DFT results

Q: What does PET-MAD-S 1.6+D3(BJ) (machine-learned potential) give for wurtzite MgSe (P63mc)?
A: The volume per atom is 25.9 Å3/atom.

Task: estimate the DFT (PBEsol) result for SnCdO3 (C2/m) (+1.6% (100) biaxial strain).
Answer: calculated band gap 0.77 eV
Measurements on unstrained SnCdO3 (perovskite) find a band gap of 3.0 eV.

Q: What does DFT (PBE) give for ZrHfN2 (P4/nmm)?
A: The ρ_calc is 10.39 g/cc, the average nearest-neighbor distance is 2.254 Å, the unit cell dimension a is 3.230 Å, the c-axis lattice parameter is 9.126 Å and the average distance from the Zr site to its 6 nearest neighbors is 2.294 Å.

Q: What does RPBE give for CrTaP8 (C2) (biaxially strained by +2% in the (001) plane, cell otherwise fixed)?
A: The D(E) averaged from about 0.2 eV below to about 0.2 eV above EF is 0.268 states/eV per atom.

Q: What does PBE+D3(BJ) give for SnZnO3 (R32)?
A: The volume per atom is 11.8 Å3/atom.

Task: estimate the EAM (force field) result for Co3Pt2Pd3 (P4mm).
Answer: bulk elastic modulus 228 GPa

Q: What does PET-MAD-S 1.6 (machine-learned potential) give for GeIn2S2Te2 (Imm2)?
A: The volume per atom is 26.2 Å3/atom.

Q: What does MACE-MPA-0+D3(BJ) (machine-learned potential) give for trigonal Se (P3121) (+1% uniaxial strain along [11-20])?
A: The volume per atom is 28.8 Å3/atom.
In the lab, unstrained Se (P3121) shows a volume of 26.10 Å³/atom (diffraction).

Task: estimate the DFT (PBE) result for alpha-PbF2.
Answer: average electron effective mass 0.88 mₑ

Q: What does DFT (PBEsol) give for Ti3Pd3Ga2B (Amm2)?
A: The ΔHf is -0.53 eV/atom.

Task: estimate the DFT (PBE) result for CdTlAg4La2 (P4/mmm) (applied [001]–[110] shear of +3.6%).
Answer: D(E) averaged from about 0.2 eV below to about 0.2 eV above EF 0.697 states/eV per atom, strain energy Es 1.517 meV/atom and shear stress τ 0.512 GPa

Task: estimate the DFT (PBEsol) result for wurtzite SiGe.
Answer: relative total energy (I-4m2 phase taken as zero) -185.7 meV/atom

Q: What does PBEsol0 give for Al5PAs2Sb2 (Cm)?
A: The calculated lowest direct band-gap energy E_dir is 2.216 eV.

Q: What does r2SCAN meta-GGA give for ThO2 (Fm-3m)?
A: The ΔHf is -4.20 eV/atom.
When ThO2 (Fm-3m) is measured, the formation enthalpy is -292 kcal/mol (298 K).

Q: What does rigid-ion Morse (force field) give for Ca2ZrTiO6 (Pmm2) (remark: doubtful: it relaxed to a cell whose proportions differ from the given one's by over 8%; without LO-TO splitting)?
A: The maximum zone-center phonon frequency (no LO-TO splitting) is 1041 cm-1.

Task: estimate the WC result for NiPdPtFe (Pmmm).
Answer: D(E) averaged from about 0.2 eV below to about 0.2 eV above EF 0.878 states/eV per atom, average band velocity magnitude at EF 3.208 10⁵ m/s, spin polarization around the Fermi energy -54.70 % and maximum atom-resolved spin moment 3.080 μB

Task: estimate the DFT (PBE) result for MoTeO6 (Pmn21) (+1% (010) biaxial strain) (remark: doubtful).
Answer: D(E) averaged from about 0.4 eV below to about 0.4 eV above EF 0.195 states/eV per atom

Q: What does DFT-LDA give for MoB (I41/amd) (-1.2% biaxial strain in the (110) plane)?
A: The D(E) averaged from about 0.2 eV below to about 0.2 eV above EF is 0.313 states/eV per atom, the strain energy Es is 7.170 meV/atom and the mean in-plane stress σ∥ (positive = tensile) is -9.511 GPa.

Task: estimate the SevenNet-0 (machine-learned potential) result for CaTe3 (P4/mmm).
Answer: Voigt–Reuss–Hill shear modulus 14.63 GPa, E_VRH 39.17 GPa, Hill-averaged Poisson ratio 0.339, isotropic aggregate VP 3.340 km s⁻¹, polycrystalline transverse sound velocity 1.650 km s⁻¹ and Debye temperature from elastic constants 172.5 K

Task: estimate the DFT (PBE) result for NaTl (Fd-3m).
Answer: D(E) averaged from about 0.2 eV below to about 0.2 eV above EF 0.417 states/eV per atom and average band velocity magnitude at EF 6.653 10⁵ m/s

Task: estimate the r2SCAN meta-GGA result for Sn4SiGe3 (Cm) (+3% (001) biaxial strain).
Answer: volume per atom 29.6 Å3/atom

Q: What does Stillinger-Weber (force field) give for Cd3SSeTe (P3m1)?
A: The volume per atom is 28.6 Å3/atom.

Task: estimate the PET-OMat-S (machine-learned potential) result for Al6AgCo3Ni2 (P-3m1).
Answer: ΔHf -0.45 eV/atom

Task: estimate the DFT (PBEsol) result for Zr3HfO8 (Cm).
Answer: ΔHf -3.46 eV/atom

Q: What does HSE06@PBE give for a free-standing 2D crystal of In2SeS (remark: doubtful)?
A: The valence band maximum below the vacuum level is 6.51 eV.

Task: estimate the SCAN result for Ni2CoHf2Si4 (Imm2).
Answer: D(E) averaged from about 0.2 eV below to about 0.2 eV above EF 0.606 states/eV per atom

Task: estimate the GW (G₀W₀@PBE) result for tetragonal TiPbO3 (+2% (110) biaxial strain).
Answer: calculated band gap 3.57 eV

Task: estimate the DFT (PBEsol) result for a free-standing 2D crystal of HfS2.
Answer: average two-dimensional elastic modulus E2D 80.77 N/m

Q: What does DFT (PBE) give for AlFeSc (Amm2)?
A: The maximum atom-resolved spin moment is 1.900 μB.

Q: What does GFN1-xTB (tight binding) give for InAlPAs (R3m) (-0.8% (11-20) biaxial strain)?
A: The volume per atom is 23.5 Å3/atom.

Q: What does DFT (PBEsol) give for Ti3Zr3C4 (P3m1)?
A: The volume per atom is 13.7 Å3/atom.

Q: What does DFT (PBE) give for NbZrHfN3 (P-3m1) (uniaxial strain ∥ [11-20]: -1%)?
A: The D(E) averaged from about 0.4 eV below to about 0.4 eV above EF is 0.389 states/eV per atom, the strain energy Es is 1.189 meV/atom and the uniaxial tensile stress (negative in compression) is -3.163 GPa.